First-principles data

compound; space group; system; expt.; theory; remark; result
GePb₂Si₂C₄Sn; P1, no. 1; -; -; DD-PBE0; -; computed bandgap 0.97 eV
Na₄Ca₄As₃P; P4̄3m, no. 215; -; -; r2SCAN; -; "frequency of the highest optical mode at Γ in the computed cell 249.9 cm-1; E_mix (ref. NaCaP and NaCaAs, both F4̄3m) 1.370 meV atom⁻¹"
Rh₂Ni₃; Immm, no. 71; -1% biaxial strain in the (100) plane; -; optB88-vdW; -; "electronic density of states near the Fermi level (within about 0.2 eV) 1.978 states/eV per atom; degree of spin polarisation around EF -2.64 %; maximum atom-resolved spin moment 0.373 μB"
ErPtP; F4̄3m, no. 216; -; -; SOGGA11; without LO-TO splitting; top zone-centre optical mode 189 cm-1
antiperovskite Sr3PbO; Pm-3m; +1% biaxial strain in the (110) plane; unstrained Sr3PbO (Pm-3m): volume 27.32 Å³/atom (diffraction); HISS+SOC; -; atomic volume 27.5 Å^3/atom
Ba₄SiGeS₄Se₄; Pm, no. 6; -; -; DD-RSH-CAM; -; computed bandgap 3.89 eV
GaPbIO₆; P312, no. 149; +1% biaxial strain in the (0001) plane, other dimensions held; -; LDA; -; "average high-frequency dielectric constant 4.581; long-wavelength index of refraction (isotropic average) 2.140"
KCd₂BO₃BrCl; R3, no. 146; on the lattice of RbCd2BO3BrCl; -; r2SCAN; -; wavenumber of the lowest-lying optical phonon at the Brillouin zone centre (negative if imaginary) 29.07 cm-1
ScLaRu₂Sn₂; P4mm, no. 99; -; -; r2SCAN; -; atomic volume 23.4 Å^3/atom
Ta₂CrFe; Fm3̄m, no. 225; -; -; HSE06; -; atomic volume 14.2 Å^3/atom
InGaAl₃As₅; Imm2, no. 44; on the lattice of InGaAl3P5; -; HSE06; -; computed bandgap 1.83 eV
Cu₆SnWSe₄S₄; Imm2, no. 44; +2.4% biaxial strain in the (010) plane, other dimensions held; -; r2SCAN; -; "E_strain 9.616 meV atom⁻¹; average in-plane stress (tensile positive) 2.893 GPa"